Computed values

HISS gives the Co-Ag-Ir compound Co2Ag2Ir3 in Cm (+0.8% biaxial strain in the (001) plane) a N(E) within ~0.2 eV of EF of 0.258 states/eV per atom, a spin polarization around the Fermi energy of 15.48 % and a highest spin moment of any atom of 2.316 μB.

MS1 gives ZrCoGe (zirconium cobalt germanide) in Pnma (+1% biaxial strain in the (001) plane) a calculated E_gap of 0.00 eV.

MACE-MPA-0 (machine-learned potential) predicts that Cu2In2SnSb in R3m has a ΔEf of 0.02 eV/atom.

PET-OMat-S (machine-learned potential) predicts that Cu2Co2TeO6 in C2/m (remark: without LO-TO splitting) has a top zone-centre optical mode of 487 1/cm.

DFT-LDA predicts that h-WO3 in P6/mmm (-1% biaxial strain in the (11-20) plane) has a strain energy of 5.055 meV atom⁻¹ and a ⟨σ∥⟩ (tension positive) of -5.610 GPa.

PBEsol+D3(BJ) gives In2GaAs3 (indium gallium arsenide) in C2/m (remark: doubtful: it includes the strain energy of another functional's geometry) a ΔEf of -0.04 eV/atom.

r2SCAN meta-GGA predicts that SrPdCuGe2 (strontium palladium copper germanide) in I-4m2 has a mean atomic volume of 19.2 Å3/atom.

r2SCAN meta-GGA gives RbMgBiCl6 (rubidium magnesium bismuth chloride) in P312 a mean atomic volume of 32.2 Å3/atom.

PET-MAD-S 1.6 (machine-learned potential) gives Cu4Ga4SeSTe6 in Pm a ΔEf of -0.15 eV/atom.

SevenNet-0 (machine-learned potential) predicts that LiSc2OsO6 (lithium scandium osmium oxide) in P21/c (remark: without LO-TO splitting) has a top zone-centre optical mode of 661 1/cm.

mBEEF predicts that CaSnS2 in Fd-3m has a directional harmonic mean hole mass ⟨1/mh*⟩⁻¹ of 0.564 m_e.

M06-SX predicts that BaNiCl6 (barium nickel chloride) in R-3m (at 1 GPa) has a calculated lowest direct band-gap energy E_dir of 1.451 eV and a median optical transition energy E_med of 3.645 eV.

DFT (PBEsol) gives Y3AlO6 (yttrium aluminum oxide) in R3 (at 6 GPa) a conduction-band effective mass of 0.59 m_e.

MGGAC gives Ti4N3O in Cmmm (on the lattice of Ti4C3O) a N(E) within ~0.2 eV of EF of 0.397 states/eV per atom.

r2SCAN meta-GGA gives B3AlP4 in Amm2 an aggregate shear-wave velocity VS of 6.247 km s⁻¹ and a θD from the mean sound velocity of 853.5 K.

r2SCAN meta-GGA predicts that the Cu-Ni compound Cu5Ni in P4/mmm (remark: doubtful: it includes the strain energy of another functional's geometry) has a ΔEf of 0.02 eV/atom.

vdW-DF-cx predicts that Tl3AsS3 in R3m (+0.8% biaxial strain in the (0001) plane) has a strain energy of 0.401 meV atom⁻¹ and a ⟨σ∥⟩ (tension positive) of 0.297 GPa.

DFT-LDA predicts that C4H8N10O8 in P-1 (remark: doubtful) has a directional harmonic mean hole mass ⟨1/mh*⟩⁻¹ of 7.264 m_e.

r2SCAN meta-GGA gives Ba2ScBiN6 (barium scandium bismuth nitride) in P4/mmm a cell parameter a of 4.340 Å, a unit-cell parameter c of 8.570 Å, a ρ of 6.302 g cm⁻³, a mean distance to the closest neighbouring atom of 2.325 Å, a minimum first-shell coordination distance d_min of Sc of 2.126 Å and a maximum first-shell bond length around scandium of 2.170 Å.

r2SCAN-L gives CsSiN in P4/nmm (remark: doubtful: the cells may differ in a second way, such as a distortion that only some of them made, so their differences needn't come from the stated change) a conduction-band effective mass of 1.68 m_e.

HSE06+BSE gives NaNbO3 (sodium niobium oxide) in Pm-3m (at 8 GPa) a binding energy of the first direct exciton of 0.306 eV, a lowest bright exciton energy of 3.601 eV and a refractive index n at 589 nm with electron-hole interaction of 2.454.

DD-RSH-CAM gives ZnCdHg4Se2Te4 in C2 a calculated E_gap of 1.92 eV.

r2SCAN meta-GGA gives Y6GeTe3Se2 in C2/m a B0 of 69 GPa.

DFT (PBEsol) predicts that NiMoCl6 in R-3 has a single-crystal elastic constant C33 of 94.46 GPa, a single-crystal elastic constant C44 of 33.41 GPa, a highest spin moment of any atom of 1.150 μB, a Poisson's ratio (Voigt–Reuss–Hill average) of 0.200, a longitudinal wave velocity of the polycrystalline aggregate of 4.492 km s⁻¹ and an aggregate shear-wave velocity VS of 2.750 km s⁻¹.

WC gives the Co-Pt compound CoPt3 in Pm-3m (+0.5% uniaxial strain along [001]) a magnetization M of 0.69 μB per atom. Experiment gives unstrained Co0.25Pt0.75 (Pm-3m) a saturation moment per atom of 0.7 μB.

DFT (PBEsol) predicts that the Mg-La-Zn compound MgLa2Zn3 in P4/mmm (+1.5% shear strain between [110] and [001]) has a calculated E_gap of 0.00 eV.

vdW-DF-C09 gives RbNbCl6 (rubidium niobium chloride) in C2/m (on the lattice of RbVCl6) (remark: doubtful) a directional harmonic mean hole mass ⟨1/mh*⟩⁻¹ of 0.984 m_e.

rVV10 gives HfNbMoS6 (hafnium niobium molybdenum sulfide) in R3 (remark: not the ground state; without LO-TO splitting) a top zone-centre optical mode of 344 1/cm.

r2SCAN meta-GGA predicts that Sr2SbI in R-3m has a directional harmonic mean hole mass ⟨1/mh*⟩⁻¹ of 0.585 m_e, a Voigt–Reuss–Hill shear modulus of 14.57 GPa, a Hill Young's modulus EH of 36.35 GPa, a single-crystal elastic constant C11 of 48.75 GPa and a single-crystal elastic constant C12 of 15.17 GPa.

HSE06+D3 predicts that HfPt2S2Se4 in Cm has a calculated E_gap of 1.35 eV.

r2SCAN meta-GGA gives BaS in P63/mmc (+2.25% shear strain between [0001] and [11-20]) a strain energy of 1.250 meV atom⁻¹ and a shear stress component of 0.547 GPa.

BEEF-vdW gives Sn2GeTe3 in C2/c a mean atomic volume of 32.2 Å3/atom.